DFT results

monoclinic AsNb3S6 (space group P21/m) was studied in r2SCAN+D3(BJ), where its computed band gap equals 0.00 eV.

Within HSE06, tetragonal Ca2MgNZn (space group P4/mmm) is found to have a density of states within about 0.2 eV of the Fermi level of 0.448 states/eV per atom, a shear modulus (Hill average) of 37.93 GPa, a Young's modulus (Hill average) of 92.45 GPa, an elastic constant C11 of 97.25 GPa, an elastic constant C12 of 25.59 GPa and an elastic constant C13 of 35.28 GPa.

In experiments on GaSe (P63/mmc), the volume is 24.13 Å³/atom (diffraction). tetragonal gallium selenide (space group I4/mmm) was studied in r2SCAN, where its volume equals 20.4 Å³/atom.

Within r2SCAN, tetragonal ordered TiFeRhGa0.5Al0.5 (space group P-4m2) (applied [100]–[001] shear of +4.5%) (remark: doubtful: the gap is so narrow that the bands may be crossed or inverted) is found to have a computed band gap of 0.02 eV.

Within HSE06, tetragonal Ga2LiPSe2 (space group I-4m2) is found to have a computed band gap of 2.36 eV.

Within r2SCAN, rhombohedral BaN2Zr (space group R-3m) (biaxial ε_∥ = -0.8%, (10-10) plane) is found to have a strain normal to the (10-10) plane of 0.443 %.

Within MACE-MPA-0 (machine-learned potential), rhombohedral BiNa2S6Ta (space group R-3) is found to have a volume of 23.4 Å³/atom.

CuAl2-type AgIn2 ([110] axis strained by +1.5%, remaining dimensions unchanged) was studied in vdW-DF3-opt1, where its density of states within about 0.2 eV of the Fermi level equals 0.414 states/eV per atom.

Within mBEEF, hexagonal diiron silicide (space group P-62m) is found to have a net moment of 1.41 μB/atom.

Within r2SCAN+SOC, hexagonal GeSiY (space group P6/mmm) is found to have a density of states within about 0.4 eV of the Fermi level of 0.504 states/eV per atom.

Mg2TiHg (space group P4/mmm) was studied in PBEsol, where its density of states within about 0.2 eV of the Fermi level equals 0.883 states/eV per atom, its mean Fermi velocity equals 3.251 10⁵ m/s, its shear modulus (Hill average) equals 37.22 GPa, its Young's modulus (Hill average) equals 95.72 GPa, its elastic constant C11 equals 100.1 GPa and its elastic constant C12 equals 76.62 GPa.

Within SevenNet-0 (machine-learned potential), Sr2CuO3 (space group Immm) (-1.5% biaxial strain in the (100) plane) is found to have an energy relative to the unstrained cell of 5.069 meV/atom and a mean in-plane stress, positive in tension of -3.717 GPa.